First-principles data

AlRh₂Nb [#123] | r2SCAN | average volume per atom 14.4 A^3/atom
TaGe [#198] | PET-OMat-S (machine-learned potential) | average volume per atom 17.0 A^3/atom
beta-NbH | PBEsol | enthalpy of formation -0.31 eV per atom
ZnTe, [110]–[001] shear strain: +3% | r2SCAN+D3(BJ) | calculated band gap 1.84 eV [experiment: unstrained ZnTe (F-43m): band gap = 2.26 eV]
hexagonal close-packed Ir, (11-20) in-plane biaxial strain of +3.6% | r2SCAN | lattice parameter a 2.790 angstrom | length of lattice vector c 4.579 angstrom | density 21.31 g/cm³ | ⟨dNN⟩ 2.670 angstrom | shortest center-to-vertex distance in the Ir coordination polyhedron 2.670 angstrom | longest Ir–X distance (X = first-shell neighbor) 2.807 angstrom [experiment: unstrained Ir (Fm-3m): density = 22.4 g/cm³ (298 K, rounded value)]
zinc-blende BP [F-43m], -2% uniaxial strain along [110] | GFN1-xTB (tight binding) | strain energy 5.099 meV per atom | axial stress under uniaxial loading (tensile positive) -6.933 GPa
Mg₅CaSe₆ [#12], biaxially strained by +1% in the (100) plane, cell otherwise fixed | HSE06 | calculated direct gap Eg,dir 3.208 eV
chalcopyrite-type LiPN₂ | PET-OMAD-S (machine-learned potential) | average volume per atom 9.3 A^3/atom [experiment: volume = 9.31 Å³/atom (diffraction)]
barium monoferrite (Fe₂BaS₄) [#87] | PBEsol (remark: without LO-TO splitting) | top zone-centre optical mode 437 cm-1
TiZrSi₂ [#38] | SevenNet-l3i5 (machine-learned potential) | Voigt–Reuss–Hill shear modulus 72.08 GPa | E_VRH 183.2 GPa | relative energy vs. the Pmn21 polymorph 12.78 meV per atom | Poisson's ratio (Hill) 0.271 | aggregate compressional wave velocity VP 6.832 km/s | S-wave velocity of the polycrystalline material 3.829 km/s
Sn₄CuPd₂ [#166] | PBEsol | average volume per atom 20.4 A^3/atom
Mn₄ZrHf [#216], uniaxially strained by -1% along [110] | PET-OMat-S (machine-learned potential) (remark: without LO-TO splitting) | top zone-centre optical mode 312 cm-1
SnSiO₄ [#30] | r2SCAN | static dielectric constant 15.6
InY₂ [#194], [1-100] axis strained by +2.4%, remaining dimensions unchanged | PBEsol | lowest zone-center optical phonon frequency (negative if imaginary) 64.09 cm-1
LaO [#70] | LDA | enthalpy of formation -2.97 eV per atom
Zn₂Hg₂Se₃Te [#115] | r2SCAN | lattice parameter a 4.239 angstrom | length of lattice vector c 12.14 angstrom | density 6.824 g/cm³ | ⟨dNN⟩ 2.573 angstrom